PET-OMat-S (machine-learned potential) run on CrVO4 [P-421m], -1.2% biaxial strain in the (100) plane finished: volume = 10.2 Å³ per atom; vs measured: unstrained CrVO4 (Cmcm): volume 11.38 Å³/atom (diffraction)
r²SCAN run on rhombohedral TiAl2SrO6 [#155] finished: volume = 10.1 Å³ per atom
r²SCAN run on YSc2AlN4 [R3m] finished: volume = 11.4 Å³ per atom
r2SCAN+rVV10 run on tetragonal AuMnSb [#129] (remark: not the ground state; doubtful) finished: volume = 22.4 Å³ per atom; vs measured: AuMnSb (F-43m): volume 21.58 Å³/atom (diffraction)
GGA-PBEsol run on tetragonal ZnMgO2 [#99], uniaxial strain ε = -1.5% along [001] finished: volume = 9.5 Å³ per atom
GFN1-xTB (tight binding) run on trigonal AlGaInP3 [#156], -1% isotropic strain within the (10-10) plane finished: volume = 22.8 Å³ per atom
LAK run on rutile GeO2 [#136], -3% isotropic strain within the (001) plane finished: volume = 9.2 Å³ per atom; vs measured: unstrained GeO2 (P42/mnm): volume 9.22 Å³/atom (diffraction)
SevenNet-0 (machine-learned potential) run on trigonal MnHgSe2 [#156] finished: volume = 28.3 Å³ per atom
PBE+D3(BJ) run on monoclinic In3Se2S [#8], +2% isotropic strain within the (100) plane finished: volume = 29.1 Å³ per atom
GGA-PBE run on fluorite CaF2, -0.5% isotropic strain within the (001) plane finished: volume = 13.9 Å³ per atom; vs measured: unstrained CaF2 (Fm-3m): volume 13.59 Å³/atom (298 K, diffraction)
AM05 run on tetragonal NiCo3Fe4 [#123] finished: volume = 11.0 Å³ per atom
WC run on tetragonal PbCsClBr2 [#123], 1.5 GPa finished: volume = 37.2 Å³ per atom